First-principles data

Within MACE-MPA-0+D3(BJ) (machine-learned potential), lead(II) metasilicate in Cmcm, orthorhombic is found to have a volume of 11 Å3/atom. As measured, PbSiO3 (P2/c) has a volume of 14.79 Å³/atom (diffraction).
Within PBEsol, CdHgS2 in F-43m, cubic is found to have a volume of 25 Å3/atom.
tellurium in P3121, trigonal was studied in RPBE, where its volume equals 39 Å3/atom. As measured, it has a volume of 33.99 Å³/atom (diffraction).
Within BKS (force field), SiO2 in P6222 (-2.25% uniaxial strain along [0001]) is found to have a volume of 14 Å3/atom. Experiment gives unstrained SiO2 (P6222) a volume of 13.23 Å³/atom (diffraction).
InGa3Al2Sb6 in P3m1 was studied in PBEsol, where its volume equals 30 Å3/atom.
Within MACE-MPA-0 (machine-learned potential), MoN2V in P-6m2, hexagonal (+1.5% strain applied along the [11-20] axis) is found to have a volume of 9 Å3/atom.
Sn3Ge in C2/m (-1.5% uniaxial strain along [100]) was studied in GFN1-xTB (tight binding) (remark: doubtful: it relaxed to a cell whose proportions differ from the given one's by over 8%), where its volume equals 21 Å3/atom.
Within PBEsol, LaLuO3 in C2/m (-1% uniaxial strain along [100]) is found to have a volume of 14 Å3/atom.
Ge13Si3 in Cm (-0.5% uniaxial strain along [010]) was studied in PET-OMAD-S (machine-learned potential), where its volume equals 22 Å3/atom.
Within PBE, CrMoN2 in P-3m1 (-1% biaxial strain in the (10-10) plane) (remark: doubtful) is found to have a volume of 9 Å3/atom.
AlGaIn2O6 in R3, rhombohedral (+1% (0001) biaxial strain) was studied in PBEsol, where its volume equals 11 Å3/atom.
Within PET-OMat-S (machine-learned potential), Ta3VO10 in Pm (-1% uniaxial strain along [010]) is found to have a volume of 14 Å3/atom.
TaW2Mo in C2/c was studied in PET-OMat-S (machine-learned potential), where its volume equals 17 Å3/atom.
IrPt in R-3m, rhombohedral was studied in CHGNet 0.3.0 (machine-learned potential), where its volume equals 15 Å3/atom.
Ge4Hf4NiPt3 in R3m, rhombohedral was studied in SCAN, where its volume equals 18 Å3/atom.
O5TaV in Cm, monoclinic (+4.5% strain applied along the [100] axis) was studied in PBEsol, where its volume equals 13 Å3/atom. Experimentally, unstrained O5TaV (Pnma) has a volume of 16.19 Å³/atom (diffraction).
Within PET-MAD-S 1.6 (machine-learned potential), LiRhIn2 in Fm-3m is found to have a volume of 17 Å3/atom.
Within LDA, HfN2OSi in Cc, monoclinic is found to have a volume of 15 Å3/atom.
Within optB86b-vdW, HgSe2Zn in R3m, rhombohedral (+2% (0001) biaxial strain) is found to have a volume of 27 Å3/atom.
Pb2HgTe3 in Imm2 was studied in PBE, where its volume equals 34 Å3/atom.
Within PET-OMat-S (machine-learned potential), C15 Laves phase BaPd2 is found to have a volume of 22 Å3/atom.
SnO in Pmn21 was studied in r2SCAN+rVV10, where its volume equals 19 Å3/atom. In experiments on SnO (P4/nmm), the volume is 18.13 Å³/atom (296 K, diffraction).
Bi4Cr3La3 in I-4, tetragonal was studied in PBE, where its volume equals 28 Å3/atom.
Within EAM (force field), Mg2AuAg in Fm-3m (+3% biaxial strain in the (111) plane) is found to have a volume of 20 Å3/atom.
Within r2SCAN, GeBi2S2Te2 in I-4m2 (at 4 GPa) is found to have a volume of 28 Å3/atom.
Ge2Ni3PdSi2 in Pm, monoclinic (+1% strain applied along the [001] axis) was studied in PBEsol, where its volume equals 13 Å3/atom.
Within MACE-MPA-0 (machine-learned potential), Ni3Cu3Sn2 in R-3m (at 8 GPa) is found to have a volume of 13 Å3/atom.
CoSbO4 in I-4m2 (-1.6% biaxial strain in the (100) plane) was studied in PBE, where its volume equals 12 Å3/atom.
ScPb2BiO6 in Amm2 was studied in PBEsol, where its volume equals 15 Å3/atom.
Within GFN1-xTB (tight binding), SiSn in P3m1, trigonal is found to have a volume of 27 Å3/atom.
Within PBEsol, LiInAuSn in F-43m is found to have a volume of 20 Å3/atom.
Within PBE, Hf2NbO8Zr in P-4m2, tetragonal (-0.75% strain applied along the [110] axis) is found to have a volume of 11 Å3/atom.